DFT results

With EAM (force field), we obtain for Ag3 Al2 Cu3 (Pmm2, no. 25) (1/1 superlattice) a volume per atom of 15 Å³/atom. Calculations on SrCaGe2O6 (P4/mmm) (1 + 1 superlattice) with HSE yield a theoretical band-gap energy of 2.4 eV. Calculations on Ag2 Al1 Cl6 Fe1 I2 (P1, no. 1) (1/1 superlattice) with r²SCAN yield a volume per atom of 32 Å³/atom. Calculations on Al8 Co1 Fe2 Mn1 (P4/mmm, no. 123) (1/1 superlattice) with r²SCAN yield an electronic density of states near the Fermi level (within about 0.4 eV) of 0.291 states/eV per atom, a spin polarisation near the Fermi level of -25.45 % and a largest atomic spin magnetic moment of 2.833 μ_B. Calculations on Mo1 Ni3 (Pm-3m, no. 221) with GGA-PBEsol yield a total magnetic moment per atom of 0.4 μ_B/atom. With GGA-PBEsol, we obtain for K1 Na1 Se4 Yb2 (P-3m1, no. 164) (2/2 superlattice) a volume per atom of 26 Å³/atom. With r²SCAN, we obtain for Co1 Ni1 Si2 (P2_1/m, no. 11) (2/2 superlattice) a total magnetic moment per atom of 0.1 μ_B/atom. Calculations on Gd1 In1 O3 (P3m1, no. 156) (1/1 superlattice) with GGA-PBEsol yield a ρ of 8.106 g/cm^3, a mean nearest-neighbour distance of 2.230 Å, a lattice parameter along the a axis of 3.592 Å, a cell length c of 5.868 Å, a mean bond length at the Gd site for 7-fold coordination of 2.370 Å and a mean bond length at the In site for 7-fold coordination of 2.332 Å. Calculations on As2 Cu2 Ge1 S2 Si1 (R3m, no. 160) (2/2 superlattice) with DFT-LDA (remark: doubtful: it includes the strain energy of another functional's geometry) yield a formation energy per atom of -0.3 eV atom⁻¹. Calculations on Ni1 Sc1 (Pm-3m, no. 221) with SevenNet-l3i5 (machine-learned potential) yield a volume per atom of 16 Å³/atom. As measured, it has a volume of 15.94 Å³/atom (diffraction). Calculations on Ag1 Li2 Y1 (F-43m, no. 216) with HSE yield a formation energy per atom of 0.0 eV atom⁻¹. With r²SCAN, we obtain for Sr2Zn2In4SnPb (P4mm) (2 + 2 superlattice) a ρ of 6.692 g/cm^3 and a mean nearest-neighbour distance of 2.887 Å.